Computed values

With DFT (r2SCAN), we obtain for NaS (sodium sulfide) (space group Pm-3m, No. 221) (at 6 GPa) a volume per atom of 16.9 Å³/atom. Experiment gives NaS (R-3m) at ambient pressure a volume of 26.23 Å³/atom (diffraction).